Computed values

At the SevenNet-l3i5 (machine-learned potential) level, Mg₂LaZn₂ (I4/mmm, No. 139) shows a formation energy from the elements of -0.3 eV/atom. At the vdW-DF2 level, Au₂AsPS₈ (C2, No. 5) shows a theoretical smallest valence-to-conduction band gap at the same k-point of 0.683 eV. At the LDA level, chalcopyrite MgSiAs₂ ((001) plane strained biaxially by +1.5%) shows a total energy per atom referenced to zero strain of 1.991 meV atom⁻¹ and a mean in-plane stress σ∥ (positive = tensile) of 0.924 GPa. According to PBEsol, CuZnHgBS₄ (I4̄, No. 82) has a volume of 17 A^3/atom. According to r2SCAN, Mg₃Ir₂PtIn₃ (P6̄2m, No. 189) has an a of 7.600 angstrom, a lattice parameter c of 3.182 angstrom, a calculated density of 10.40 g/cm3 and a ⟨dNN⟩ of 2.742 angstrom. At the vdW-DF-cx level, SrCa₃SiGeO₈ (C2, No. 5) (remark: doubtful: it includes the strain energy of another functional's geometry) shows an enthalpy of mixing ΔH_mix from the F222 end members Sr₄SiGeO₈ and Ca₄SiGeO₈ of 3.400 meV atom⁻¹. According to PBEsol, Hf₃Mo₂Pd (P4/mmm, No. 123) has a DOS within ~0.2 eV of EF of 0.922 states/eV per atom, a modulus of rigidity (Hill average) of 59.92 GPa, a VRH Young's modulus of 161.0 GPa, an elastic stiffness c11 of 253.9 GPa, an elastic stiffness c12 of 140.8 GPa and an elastic stiffness c13 of 122.2 GPa. According to PBEsol, RbLiZnF6 (P312) (-0.75% uniaxial strain along [0001]) (remark: doubtful: the average over energy may be far from the value at the Fermi level itself, and can even change the other way) has a DOS within ~0.2 eV of EF of 1.246 states/eV per atom. According to LDA+SOC, SrSe (Fm-3m) (on the lattice of BaSe) has a theoretical energy band gap of 2.1 eV. In experiments on unstrained SrSe (NaCl type, Fm-3m), the band gap is 3.81 eV (single crystal, 2 K, indirect, X conduction band to Γ valence band). According to PBEsol, YScAs₂O₈ (I4̄m2, No. 119) has a formation energy from the elements of -2.4 eV/atom. According to revPBE0, Ba₃MgO₄ (Pmmm, No. 47) has a theoretical smallest valence-to-conduction band gap at the same k-point of 3.838 eV. At the HSE06 level, Ag₆Al (C2/m, No. 12) shows a formation energy from the elements of 0.0 eV/atom. At the rev-vdW-DF2 level, alpha-AuO₂F₆ (under an applied pressure of 1 GPa) shows a largest atomic spin magnetic moment of 0.427 μB. At the PBEsol level, Mg₂TiO₄ (C2/m, No. 12) (remark: without LO-TO splitting) shows a highest phonon wavenumber at q = 0 (without LO–TO splitting) of 728 cm^-1. Experimentally, Mg2TiO4 (alloy, Fd-3m) has a highest zone-centre phonon of 728 cm⁻¹ (Raman spectroscopy). At the PBEsol+DMFT level, CdI2-type TiTe₂ (ε_[11̄00] = +1.5%, uniaxial) shows a largest persistent d-electron local moment in the paramagnet of 0.114 μB, a largest instantaneous d-electron local moment of 1.543 μB and a mass enhancement m*/m of 1.155. According to HSE06, GaAlBSb3 (C2221) has a theoretical energy band gap of 1.1 eV. At the optB88-vdW level, Ti₇VC₄ (R3m, No. 160) shows a DOS within ~0.4 eV of EF of 0.670 states/eV per atom. At the HSE06 level, Si₂GeSn (P3m1, No. 156) ((101̄0) plane strained biaxially by -3%) shows a DOS within ~0.2 eV of EF of 0.066 states/eV per atom. At the r2SCAN level, ZnScAsSe (R3m) shows a me* of 0.20 mₑ. According to r2SCAN, half-Heusler HfPtGe (F4̄3m, No. 216) (ε_[001] = +2.4%, uniaxial) has a calculated density of 12.74 g/cm3, a ⟨dNN⟩ of 2.664 angstrom, a shortest Pt–neighbor distance in the first coordination shell of 2.664 angstrom, a largest Pt–ligand distance in the first coordination shell of 2.664 angstrom and an average lateral strain of -0.863 %. At the SevenNet-0 (machine-learned potential) level, Mg₂Sc₆CO (Fm3̄m, No. 225) (remark: without LO-TO splitting) shows a highest phonon wavenumber at q = 0 (without LO–TO splitting) of 531 cm^-1. According to PET-OMat-S (machine-learned potential), Cu₂Ni₄Sn₃Sb₃ (R32, No. 155) has a modulus of rigidity (Hill average) of 37.99 GPa, a VRH Young's modulus of 101.6 GPa, a max. Γ phonon freq. (computed cell) of 255.6 cm^-1, an enthalpy of mixing ΔH_mix from the P6̄m2 end members Ni₂SnSb and Cu₂SnSb of -5.510 meV atom⁻¹, a Poisson's ratio (Voigt–Reuss–Hill average) of 0.337 and an aggregate compressional wave velocity VP of 4.297 km s⁻¹. At the r2SCAN+D3(BJ)-ATM level, ScGa5N6 (Cm) shows an orientationally averaged effective hole mass (harmonic average) of 0.606 mₑ. According to r2SCAN, W₂Pt₃ (I4/mmm, No. 139) has a formation energy from the elements of -0.2 eV/atom.